First-principles data

DFT (PBE) run on PbInPtLi (F-43m) finished: cell volume per atom = 20.3 Å^3/atom
DFT (PBEsol) run on Mg4GeSiO8 (P3m1), +1.6% strain applied along the [0001] axis finished: cell volume per atom = 10.8 Å^3/atom
MACE-MPA-0+D3(BJ) (machine-learned potential) run on AlGa3P4 (R3m) finished: cell volume per atom = 20.2 Å^3/atom
PET-OMat-S (machine-learned potential) run on half-Heusler SnPtTi finished: cell volume per atom = 20.2 Å^3/atom [lab value: volume = 19.48 Å³/atom (diffraction)]